First-principles data

Mg2CdHgS2Se2 in Pmm2 (-1.5% biaxial strain in the (010) plane) was studied in DD-r2SCANH+SOC, where its calculated minimum direct band gap equals 2.478 eV. Sr2ZnSbAs in Cmc21 was studied in r2SCAN+D4, where its calculated minimum direct band gap equals 1.111 eV. Within DD-RSH-CAM, Sr4HfGe3O12 in P-1 (on the lattice of Ca4HfGe3O12) is found to have a calculated minimum direct band gap of 6.476 eV. zinc metasilicate ilmenite (-2.25% strain along the [1-100] axis, no transverse cell relaxation) was studied in HSE06, where its calculated minimum direct band gap equals 6.347 eV, its strain-induced change in total energy equals 6.727 meV atom⁻¹ and its tension-positive uniaxial stress equals -10.87 GPa. Within WC, ordered Sc0.5Al0.5N in R-3m (-2.4% strain along the [11-20] axis, no transverse cell relaxation) is found to have a calculated minimum direct band gap of 2.506 eV. Within PBEsol, cesium dichloroiodide in P63/mmc is found to have a calculated minimum direct band gap of 2.377 eV. AuBiOTe in Cmme (under an applied pressure of 1.5 GPa) was studied in HSE06, where its calculated minimum direct band gap equals 0.557 eV. In experiments on unstrained BeO (P63mc), the band gap is 10.6 eV. wurtzite BeO in P63mc (+1% uniaxial strain along [1-100]) was studied in evGW0@r2SCAN, where its calculated minimum direct band gap equals 11.12 eV. Within HSE06, Rb3CdH5 in I4/mcm is found to have a calculated minimum direct band gap of 4.260 eV. hafnium disulfide in I4/m was studied in PBEsol, where its calculated minimum direct band gap equals 1.177 eV. In experiments on HfS3 (monoclinic ZrSe3-type, P21/m), the smallest direct gap is 2.3 eV (nanostructure, UV-vis-NIR absorption). hafnium trisulfide in P21/m (uniaxial strain ∥ [010]: -1.5%) was studied in DD-PBE0, where its calculated minimum direct band gap equals 1.840 eV. Experiment gives In0.75Ga0.25P (P63mc) a band gap of 1.6 eV (nanostructure, 10 K, photoluminescence assigned to band-to-band emission). Within HSE06, ordered In0.75Ga0.25P in P-4m2 is found to have a calculated minimum direct band gap of 1.527 eV. Within LDA (VWN), ordered Sr0.5Ca0.5O in R-3m (-1.5% biaxial strain parallel to (11-20)) is found to have a calculated minimum direct band gap of 3.401 eV. Within GW (G₀W₀@r2SCAN), BaYSe2F in P4/mmm (-1% biaxial strain in the (001) plane) is found to have a calculated minimum direct band gap of 3.377 eV. Within HSE06, InGa3SbAs3 in Amm2 (under an applied pressure of 1 GPa) is found to have a calculated minimum direct band gap of 0.763 eV. BaYF5 in P4/mmm (-2.25% (001) biaxial strain, out-of-plane dimension fixed) was studied in TASK, where its calculated minimum direct band gap equals 8.761 eV. BeAuVO4 in I-4 (in the BeAgVO4 lattice) was studied in HSE06, where its calculated minimum direct band gap equals 2.370 eV. Measurements on unstrained PtS (P42/mmc) find an optical gap of 0.8 eV (298 K). Within HSE06, PtS in P42/mmc (+1.5% shear strain between [001] and [100]) is found to have a calculated minimum direct band gap of 1.765 eV. W3MoS5Se3 in P3m1 was studied in HSE06+D3(BJ), where its calculated minimum direct band gap equals 1.732 eV. Cd4SSe3 in Cm was studied in PBEsol, where its calculated minimum direct band gap equals 0.615 eV. Cd2Sn2P3Sb in C2 was studied in r2SCAN+rVV10, where its calculated minimum direct band gap equals 0.461 eV. As measured, unstrained SiO2 (P42/mnm) has an optical gap of 8.75 eV (single crystal, 290 K, optical absorption threshold). Within HSE06, low cristobalite (silica) (+2% biaxial strain parallel to (110)) is found to have a calculated minimum direct band gap of 7.308 eV, a strain-induced change in total energy of 1.736 meV atom⁻¹ and a half-trace of the in-plane stress tensor (compression negative) of 0.902 GPa. BaSr2In4O9 in R32 was studied in revM06, where its calculated minimum direct band gap equals 4.859 eV. Within PBEsol, Al2CS in P-4m2 (under an applied pressure of 4.5 GPa) is found to have a calculated minimum direct band gap of 1.347 eV.